Formula & Space group & Case & Method & Remark & Calculated band gap [eV] & observed \\
\hline
monoclinic AgAl$_2$Au$_3$Hg$_2$Sc$_8$ & Cm & - & HSE06 & - & 0.00 & - \\
BaRhCu2 & R-3m & (11-20) surface, 4.3 Å film & HSE06 & - & 0.00 & - \\
HfPtCuIn & F-43m & (110) surface, 4.6 Å film & HSE06 & - & 0.00 & - \\
Zr2TiAl3 & P63/mmc & (10-10) surface, 14.0 Å film & rev-vdW-DF2 & - & 0.00 & - \\
trigonal Ti$_2$V$_4$W$_3$ (10$\bar{1}$1) & P$\bar{3}$m1 & 10.2 Å film & r²SCAN+D3(BJ) & doubtful & 0.00 & - \\
rhombohedral SSbSc$_2$ & R$\bar{3}$m & - & OFR2 & - & 0.00 & - \\
orthorhombic CuSn$_2$ (0 0 1) & Pnma & 17.6 Å film & r²SCAN+SOC & - & 0.00 & - \\
Ag$_3$Au$_4$Pd & - & slab model of the (100) surface, about 10 Å thick ({110} on the underlying tetragonal axes), with Li for the outermost Ag & PBEsol & - & 0.00 & - \\
orthorhombic Ag$_3$Au$_3$Mg$_2$ (1 0 0) & Immm & 9.6 Å film & PBEsol & - & 0.00 & - \\
monoclinic C$_3$Ta$_2$Ti$_2$ (0 0 1) & C2/m & 5.2 Å film & r²SCAN+SOC & - & 0.00 & - \\
Ir2Rh & P-3m1 & (0001) surface, 13.2 Å film & HSEsol & - & 0.00 & - \\
tetragonal Al$_2$Ga$_2$InP$_5$ (1 0 0) & I$\bar{4}$m2 & 5.9 Å film & HSE06 & - & 0.81 & - \\
Cs2AgFeCl6 & Fm-3m & (110) surface, 14.3 Å film & PBEsol & not the ground state & 0.00 & bulk Cs2AgFeCl6 (cubic double perovskite, Fm-3m): band gap 1.6 eV (UV-Vis diffuse reflectance) \\
orthorhombic GaLaSe$_2$ & Pmc2$_1$ & - & HSE06 & - & 0.96 & - \\
hexagonal Co$_3$Cu$_2$Ni (11$\bar{2}$0) & P$\bar{6}$m2 & 7.4 Å film & HSE06 & - & 0.00 & - \\
Nb & - & slab model of the (001) surface, about 14 Å thick, with Mo for the outermost Nb & HSE06 & - & 0.00 & - \\
I$_2$Pb$_3$S$_2$ & - & slab model of the (110) surface, about 12 Å thick (on the ordered crystal's own axes), with Sr for the outermost Pb & HSEsol & - & 2.35 & - \\
rhombohedral HRbS & R3m & - & HSE12s & - & 4.24 & - \\
Mo$_2$Ti$_3$ & - & slab model of the (0001) surface, about 9 Å thick ({111} on the underlying cubic axes) & HSE12s & - & 0.00 & - \\
trigonal Ir$_2$MgSn$_2$ (0001) & P$\bar{3}$m1 & 10.8 Å film & TM & - & 0.00 & - \\
hexagonal In$_2$Mg$_6$Zn (10$\bar{1}$0) & P$\bar{6}$2m & 21.0 Å film & r²SCAN & - & 0.00 & - \\
hexagonal In$_3$PtSn$_2$Y$_3$ (10$\bar{1}$0) & P$\bar{6}$2m & 19.5 Å film & HSE06 & - & 0.00 & - \\
AsBa$_2$ & - & slab model of the (100) surface, about 10 Å thick & HSE06 & - & 0.00 & - \\
tetragonal PdPt$_5$ (1 1 0) & P4/mmm & 3.9 Å film & HSE06 & - & 0.00 & - \\